rhombohedral ScGaN2 (#166) (ε_biax = +0.5% in the (10-10) plane) was studied in PBE, where its unit-cell parameter a equals 3.137 Å, its c lattice constant equals 15.03 Å, its density ρ equals 5.529 g/cm^3, its average nearest-neighbour interatomic distance equals 2.174 Å, its distance from nitrogen to the closest atom in its first coordination shell equals 2.158 Å and its d_max from N to its first coordination shell equals 2.234 Å.
Pb3ZrTi2O9 (Cmmm) was studied in PBEsol, where its calculated direct gap E_g,dir equals 2.070 eV.
AlB2-type yttrium diboride (ε_biax = +2% in the (0001) plane) was studied in PET-MAD-S 1.6 (machine-learned potential), where its min. optical phonon freq. at Γ (imag. as negative) equals 325.9 cm-1.
Within LDA, VGe2Sb (R3m) is found to have a volume of 19.2 Å³/atom.
Within PBE, trigonal PtZnGe2 (#164) is found to have a calculated VBM–CBM gap of 0.00 eV.
tetragonal HfNb3O8 (#121) was studied in PBE (remark: doubtful), where its mean density of states in a window of roughly ±0.4 eV centred on E_F equals 0.762 states/eV per atom.
Within HSE06, orthorhombic HfZrSi2O8 (#21) (constrained to the HfZrTi2O8 lattice) is found to have a calculated VBM–CBM gap of 5.02 eV.
Within revPBE, orthorhombic TlBiI4 (#65) is found to have a directional harmonic mean hole mass ⟨1/m_h*⟩⁻¹ of 0.423 m_e.
tetragonal HfZrTiSiO8 (#119) was studied in GW (G0W0 from PBE), where its calculated VBM–CBM gap equals 5.85 eV.
Within PBEsol, monoclinic LiScN2Br2 (#14) is found to have a density ρ of 2.942 g/cm^3, an average nearest-neighbour interatomic distance of 1.990 Å, a unit-cell parameter a of 5.184 Å, a b of 7.038 Å, a c lattice constant of 7.454 Å and a conventional-cell β of 95.76 deg.
Within rVV10, NbWMo2S8 (P-6m2) is found to have a B_0 of 57 GPa.
orthorhombic CuIn3 (#71) was studied in PBEsol (remark: doubtful), where its avg. Fermi velocity v_F equals 10.75 10⁵ m/s.
monoclinic CoPd2Mn (#8) was studied in MACE-MPA-0 (machine-learned potential), where its min. optical phonon freq. at Γ (imag. as negative) equals 90.31 cm-1.
Within PBEsol, Ce2GdO3 (P-3m1) (remark: doubtful) is found to have a mean density of states in a window of roughly ±0.2 eV centred on E_F of 1.054 states/eV per atom and a spin polarization near the Fermi level of -10.96 %.
Within PBEsol, tetragonal Sc2CH2 (#119) is found to have a volume of 16.7 Å³/atom.
Within PBE, 15R-zinc sulfide is found to have a calculated direct gap E_g,dir of 1.994 eV. In experiments on ZnS (zinc blende, F-43m), the band gap is 3.68 eV (direct, bulk).
GeSi3 (R3m) was studied in PBEsol, where its volume equals 20.6 Å³/atom.
Within PW91, TiS2 (Fm-3m) (on the lattice of ZrS2) (remark: doubtful) is found to have a mean density of states in a window of roughly ±0.2 eV centred on E_F of 0.972 states/eV per atom.
Within SevenNet-l3i5+D3(BJ) (machine-learned potential), rhombohedral octalithium plumbate (#148) is found to have a volume of 9.1 Å³/atom. Measurements on it find a volume of 9.24 Å³/atom (diffraction).
Within PET-OMat-S (machine-learned potential), tetragonal GaAlN2 (#141) (at 9 GPa) is found to have a volume of 8.8 Å³/atom.
Li3Ta2NbO9 (P-3m1) was studied in SevenNet-l3i5 (machine-learned potential), where its formation energy from the elements equals -2.50 eV per atom.
Within PET-OMat-S (machine-learned potential), tetragonal SrMnSbF (#129) (-1.5% axial strain in the [001] direction) (remark: doubtful: it relaxed to a cell whose proportions differ from the given one's by over 8%) is found to have a volume of 23.7 Å³/atom.
2H-gallium(II) sulfide (ε_biax = +1.5% in the (0001) plane) was studied in PET-OMAD-S+D3(BJ) (machine-learned potential) (remark: without LO-TO splitting), where its highest-frequency Γ mode without LO–TO splitting equals 357 cm-1. In the lab, unstrained GaS (β, P63/mmc) shows a highest zone-centre phonon of 357.6 cm⁻¹ (298 K, A1g mode, Raman).
Within PBEsol, Cd2TeS (P4/mmm) is found to have a volume of 23.6 Å³/atom.